Sn2CdSeTe2 [P3m1, No. 156]
functional: rSCAN
remark: doubtful: it includes the strain energy of another functional's geometry
ΔHf: -0.35 eV atom⁻¹

MgTa2O6 [P-42_1m, No. 113]
functional: r2SCAN
computed minimum direct band gap: 3.831 eV
experiment: MgTa2O6 (P42/mnm): optical gap 4.28 eV (at an unstated temperature, from the absorption edge in transmission, on a single crystal)

ordered In0.5Al0.5Sb [R3m, No. 160], in the unit cell of GaAlSb2
functional: PBE
K0: 65 GPa

SnSi4C3Ge2 [R3m]
functional: rev-vdW-DF2
a-axis length: 3.154 angstrom
unit-cell parameter c: 52.17 angstrom
ρ_calc: 4.569 g/cc
mean distance to the closest neighbouring atom: 2.093 angstrom